Calculated properties

Compound	Symmetry	Method	Bulk modulus [GPa]	experiment
FeCo	Pm-3m, #221	AM05	228	bulk modulus 188 GPa (300 K)
CSi2	P-3m1, #164	DFT-PBE	121	-
AlSc2Y3N6	P2/m, #10	PET-OMat-S (machine-learned potential)	161	-
Zr2N2ClBr	Pmm2, #25	PBE+D3(BJ)	41	-
ZnBaPF	P4/nmm, #129	DFT-PBE	54	-
TiSnS4	Imma	MACE-MPA-0 (machine-learned potential)	46	-
GaInN2	P3m1, #156	GFN1-xTB (tight binding)	86	-
Co2Ru2GeSi3	Pm	SevenNet-l3i5 (machine-learned potential)	185	-